Calculated properties

compound & space group & system & measured & method & remark & result \\
\hline
BeZn3SeTe3 & Amm2 & - & - & r2SCAN & - & hole mass (harmonic mean over directions) 0.271 m_e \\
CuAl2-type CuIn$_2$ & I4/mcm & - & - & rMS-RPBEl & - & formation energy 0.0 eV/atom \\
orthorhombic Cu$_2$AgRu & Pmm2 & - & - & r2SCAN & - & lattice constant a 2.553 Å; lattice constant b 4.538 Å; lattice constant c 4.700 Å; density 10.25 g/cm³; mean distance to the nearest neighbour 2.553 Å \\
orthorhombic ordered Mo$_{0.5}$W$_{0.5}$Rh$_2$Cu & Cmmm & - & - & HSE06 & - & density of states within about 0.4 eV of the Fermi level 0.370 states/eV per atom; shear modulus (Hill average) 115.6 GPa; Young's modulus (Hill average) 304.4 GPa; highest zone-centre vibration of the computed cell 259.2 cm⁻¹; energy of mixing from WRh2Cu and MoRh2Cu in the I4/mmm structure -0.011 meV/atom; Poisson's ratio (Hill average) 0.317 \\
tetragonal titanium disulfide & P4$_2$/mnm & at 4 GPa & TiS2 (C2/m) at ambient pressure: volume = 39.12 Å³/atom (diffraction) & GFN1-xTB (tight binding) & doubtful: it relaxed to a cell whose proportions differ from the given one's by over 8% & volume 17 Å³/atom \\
tetragonal AlMoNb$_2$ & P4$_2$/mmc & - & - & HSEsol & - & calculated band gap 0.0 eV \\
tetragonal ordered Sc$_{0.8}$In$_{0.2}$N & I4/m & - & - & HSE06 & - & lattice constant a 7.151 Å; lattice constant c 4.515 Å; density 5.246 g/cm³; mean distance to the nearest neighbour 2.204 Å \\
cubic SnRu$_2$Zr & Fm-3m & - & - & r2SCAN & - & lattice constant a 6.439 Å; density 10.25 g/cm³; mean distance to the nearest neighbour 2.788 Å \\
rhombohedral HgSnSe$_2$ & R3m & - & - & PBEsol & - & bulk modulus 59 GPa \\
rhombohedral PbGe$_2$Si$_7$ & R3m & - & - & r2SCAN & metallic, and in good metals electrons carry most of the heat; the lattice part leaves out scattering by electrons, so may be too high & lowest optical phonon at the zone centre (negative if imaginary) 41.56 cm⁻¹; mean lattice thermal conductivity at 300 K 23.22 W/(m K); lattice thermal conductivity across the c axis at 300 K 31.91 W/(m K); mean lattice thermal conductivity at 300 K with a single isotope of each element 25.68 W/(m K) \\
monoclinic ZnCd$_5$SeS$_3$Te$_2$ & Cm & -2% biaxial strain in the (010) plane & - & PET-OMAD-S (machine-learned potential) & - & energy relative to the unstrained cell 4.958 meV/atom; mean in-plane stress, positive in tension -1.417 GPa \\
orthorhombic NbWO$_4$ & Imm2 & - & - & PBEsol & - & density of states within about 0.2 eV of the Fermi level 0.357 states/eV per atom \\
Pb2Nb2O7 & C2/m & on the lattice of Sn2Nb2O7 & - & evGW0@r2SCAN & - & calculated smallest direct gap 4.371 eV \\
cubic lanthanum aluminate & - & - & LaAlO3 (perovskite, R-3c): band gap = 5.6 eV & GW (G0W0@HSE06) & - & calculated band gap 5.3 eV \\
rhombohedral Ta$_3$V$_2$ & R-3m & - & - & r2SCAN & - & resistivity at 300 K 33 μΩ cm \\
Al3PAsSb & C2221 & - & - & AM05 & - & formation energy -0.3 eV/atom \\
tetragonal MoCs$_2$OF$_5$ & I4mm & -3.6% biaxial strain in the (001) plane & - & PET-OMat-S+D3(BJ) (machine-learned potential) & - & energy relative to the unstrained cell 3.690 meV/atom; mean in-plane stress, positive in tension -0.791 GPa \\
orthorhombic Sr$_4$Ba$_3$O$_7$ & Immm & -1.2% uniaxial strain along [001] & - & r2SCAN & - & static dielectric constant 38 \\
BeCN2 & I-4m2 & - & - & PET-OMat-S (machine-learned potential) & - & volume 10 Å³/atom \\
SrPtSn2Si & I4mm & - & - & HSE06 & - & density of states within about 0.2 eV of the Fermi level 0.215 states/eV per atom; shear modulus (Hill average) 40.03 GPa; Young's modulus (Hill average) 102.8 GPa; elastic constant C11 127.7 GPa; elastic constant C12 46.04 GPa; elastic constant C13 59.12 GPa \\
monoclinic HgCu$_2$SiSeS$_2$Te & Cm & -1% uniaxial strain along [100] & - & PBEsol & without LO-TO splitting & highest zone-center phonon 444 cm-1 \\
monoclinic In$_2$AgLiSe$_2$S$_2$ & C2 & - & - & MACE-MPA-0+D3(BJ) (machine-learned potential) & - & shear modulus (Hill average) 13.36 GPa; Young's modulus (Hill average) 36.43 GPa; highest zone-centre vibration of the computed cell 396.1 cm⁻¹; energy of mixing from LiAgIn2S4 and LiAgIn2Se4 in the I-4 structure 2.935 meV/atom; Poisson's ratio (Hill average) 0.364; longitudinal speed of sound in a polycrystal 3.628 km/s \\
In4PAs3 & I-42m & - & - & LDA & - & volume 27 Å³/atom \\
hexagonal VTiC$_2$ & P6$_3$/mmc & - & - & r2SCAN & - & formation energy -0.8 eV/atom \\